| formula | space group | case | functional | remark | result | measured |
|---|---|---|---|---|---|---|
| dirubidium chromate (Rb₂CrO₄) | Pnma | (001)-oriented surface, no spin | r2SCAN+rVV10 | - | ionization potential (IP) 5.50 eV | - |
| LiSc₂Rh₃ | P4/mmm | - | DFT (r2SCAN) | - | rigidity modulus 54 GPa; tensile modulus 142 GPa | - |
| Ba₂MgB₆O₁₂ | R-3 | - | hybrid DFT (HSE06) | - | computed electronic band gap 7.08 eV | optical gap = 6.97 eV (single crystal, UV transmission cut-off) |
| Sm₃WO₇ | C222₁ | - | DFT (r2SCAN) | - | calculated density 8.08 g/cm^3; decomposition energy (negative if stable) 46 meV/atom | - |
| Gd₃YO₆ | R-3 | - | an estimate of Ce³⁺'s light (PBEsol ΔSCF and a learned potential's force constants, scaled to measurement) | - | estimated Ce³⁺ 5d–4f photoluminescence (PL) energy 3.07 eV | - |
| BaGeSi₃O₉ | P-6c2 | - | DFT (r2SCAN) | - | net magnetization 0.00 μB per atom | - |
| AlB2-type calcium disilicide (10-11) surface | - | - | RPBE | - | RPBE ΔE_ads(*H) -0.12 eV | - |
| VMn₃P₄ (101) surface | Pm | - | PET-MAD, on structures that it relaxed and DFT didn't | on the second side of (101), next to Mn | H₂ dissociation barrier from the adsorbed state, with energies and relaxed structures from a machine-learned interatomic potential 0.01 eV; transition-state energy E_TS for dissociative adsorption of H₂ (ML force field for both relaxation and energies) -0.52 eV | - |
| Ba₈PbZn₁₅O₂₄ (010) surface | Fmm2 | - | DFT (r2SCAN) | - | specific surface energy 0.95 J/m2 | - |
| MnIr₇ | Fm-3m | - | DFT (r2SCAN) | - | calculated density 20.61 g/cm^3; atomization energy per atom 6.78 eV per atom | - |
| Cr₂B₃ (151) surface | Cmcm | - | DFT (r2SCAN) | - | specific surface energy 2.53 J/m2 | - |
| FeGeSi₃₀ | P1 | interstitial H atom | r2SCAN, against HSE06's band edges | - | depth of the donor charge transition level from the CBM 1.02 eV; energy separation between the deepest defect level and the nearest band edge 0.30 eV; acceptor level above the VBM 0.92 eV; H⁺ interstitial formation energy at the valence band edge 0.43 eV | - |
| UCo₄B (21-30) surface | P6/mmm | - | DFT (r2SCAN) | - | specific surface energy 2.44 J/m2 | - |
| MgRh₂Sb (110) surface | Fm-3m | - | r2SCAN+rVV10 | - | vacuum work function 4.30 eV | - |
| TbAgTe2 | P-421m | - | r2SCAN, averaged at 300 K, over all directions | - | average effective mass of holes 0.46 m₀ | - |
| ZnBe₂Se₃ | Cc | - | r2SCAN+rVV10 | - | hydrogenic donor binding energy 86.9 meV; effective donor Bohr radius a_D 10.0 Å; static dielectric constant for point-charge screening 8.2 | - |
| Sr₃(BO₃)As (10-12) surface | P6₃/mmc | - | r2SCAN+rVV10 | about 1.0 eV more on a face of like energy | electron affinity (semilocal DFT) 0.20 eV; ionisation energy I at the semilocal level 2.65 eV | - |
| CsTbCdTe₃ | Cmcm | - | r2SCAN+rVV10 | - | degree of elongation of the equilibrium particle shape 1.06; ECS flatness 1.59; area fraction of the dominant facet family in the Wulff shape 30 %; weighted surface energy of the Wulff shape 0.39 J/m2; formation energy of a 5-nanometer particle -1.187 eV per atom; Wulff shape sphericity Ψ 0.886 | - |
| Ba₄Zr₃O₁₀ | I4/mmm | - | DD-RSH-CAM with spin-orbit coupling | - | computed electronic band gap 5.90 eV | - |
| La₂Ag₂Sn₃ | Cmcm | - | r2SCAN+rVV10, for its lowest face | - | specific surface energy 0.98 J/m2; work function 3.86 eV | - |
| BaIr | R-3m | - | DFT (r2SCAN) | - | net magnetization 0.41 μB per atom | - |
| ν-neodymium borate | - | - | hybrid DFT (HSE06) | 4f levels left out | computed electronic band gap 6.80 eV | - |
| MnP-type platinum monogermanide | - | species: O2 | DFT (r2SCAN) | - | energy released on O₂ uptake 4.85 eV per molecule; gravimetric O₂ uptake in the first step 6.0 % | - |
| CaZn₃₁O₁₆Se₁₆ (20-1) surface | C2 | - | DFT (r2SCAN) | - | specific surface energy 0.66 J/m2 | - |
| ScSbS₃ | P2₁/m | - | optB86b-vdW | - | energy barrier for interlayer sliding 1.59 meV/Å^2; interlayer slip barrier (harder-to-shear interface if there are two) 1.59 meV/Å^2 | - |
| chalcopyrite magnesium silicon arsenide | - | - | HSE06+D3 | - | computed direct gap E_g^dir 1.68 eV; bandgap calculated with spin–orbit coupling (SOC) 1.64 eV; calculated density 3.74 g/cm^3; decomposition energy (negative if stable) -5 meV/atom | band gap = 1.83 eV, optical gap = 1.83 eV (at an unstated temperature) |
| ZrSnO₄ | P2/c | - | DFT (r2SCAN) | - | calculated density 6.21 g/cm^3; decomposition energy (negative if stable) 40 meV/atom; atomization energy per atom 6.15 eV per atom | - |
| LiAl₃As₂Te₂ | P-4m2 | - | DFT (r2SCAN) | - | rigidity modulus 23 GPa; tensile modulus 59 GPa | - |
| Sr₂ZnMoO₆ (100) surface | I4/m | - | r2SCAN+rVV10 | - | specific surface energy 1.15 J/m2 | - |
| PbCd₇Be₈O₁₆ | I-4 | - | r2SCANh | - | bandgap calculated with spin–orbit coupling (SOC) 1.69 eV; calculated density 6.55 g/cm^3; decomposition energy (negative if stable) 148 meV/atom | - |
| Li₂In₂SiSe₆ (010) surface | Cc | - | r2SCAN+rVV10 | - | specific surface energy 0.48 J/m2 | - |
| β-Sr2SiO4 | P21/c | (10-1) surface | G₀W₀@r2SCAN, with the vacuum from r2SCAN | - | G₀W₀ ionisation potential (IP) 7.36 eV; G0W0 electron affinity -0.14 eV | - |